Calculated properties

AlBAs2 (P-6m2)
functional: PBE+D3(BJ)
atomic volume: 20.9 Å3/atom

MgTiO3 (magnesium titanium oxide) (P4mm)
functional: r2SCAN
atomic volume: 12.4 Å3/atom
measured: MgTiO3 (R-3): volume 10.26 Å³/atom (diffraction)

rutile-type ZrO2 (P4_2/mnm), -2.25% biaxial strain in the (001) plane
functional: PBEsol
atomic volume: 12.4 Å3/atom
measured: unstrained ZrO2 (P21/c): volume 11.73 Å³/atom (298 K, diffraction)

Al2InN3 (aluminum indium nitride) (P-3m1), +1% biaxial strain in the (0001) plane
functional: PBE
atomic volume: 10.1 Å3/atom

Au3Ag3In2Sn intermetallic (P3m1)
functional: SevenNet-0 (machine-learned potential)
atomic volume: 23.7 Å3/atom

rock-salt GeSe (Fm-3m), at 1 GPa
functional: PBEsol
atomic volume: 21.1 Å3/atom
measured: GeSe (Pnma) at ambient pressure: volume 22.91 Å³/atom (diffraction)

Ti3V3Tl2C2 (titanium vanadium thallium carbide) (P-4m2)
functional: PET-OMat-S (machine-learned potential)
atomic volume: 14.5 Å3/atom

SnGeBi2Te5 (P1)
functional: PW91
atomic volume: 34.8 Å3/atom

alpha-cristobalite SiO2, -1.5% uniaxial strain along [001]
functional: non-SCC DFTB (tight binding)
atomic volume: 13.3 Å3/atom
measured: unstrained SiO2 (P41212): volume 14.27 Å³/atom (296 K, diffraction)

Sb2Se3 (Pnma), +2% biaxial strain in the (100) plane
functional: PET-OMAD-S+D3(BJ) (machine-learned potential)
atomic volume: 25.2 Å3/atom
measured: unstrained Sb2Se3 (Pnma): volume 27.09 Å³/atom (diffraction)

ordered Si0.5Sn0.5 (I-4m2), at 1.5 GPa
functional: PBEsol
atomic volume: 20.6 Å3/atom

Ge3Si (P3m1), -1.2% uniaxial strain along [1-100]
functional: PBE
atomic volume: 22.8 Å3/atom

Cu3In2GaO6 (copper indium gallium oxide) (C2/m)
functional: PBEsol
atomic volume: 12.6 Å3/atom

Ti2WAl5 intermetallic (Pmm2), +1% biaxial strain in the (001) plane
functional: PBEsol
atomic volume: 15.5 Å3/atom

Ni4Al2BiSb (nickel aluminum bismuth antimonide) (Pm), +0.5% uniaxial strain along [001]
functional: AM05
atomic volume: 14.7 Å3/atom

fcc In
functional: PET-OMat-S (machine-learned potential)
atomic volume: 27.5 Å3/atom
measured: In (I4/mmm): volume 26.14 Å³/atom (diffraction)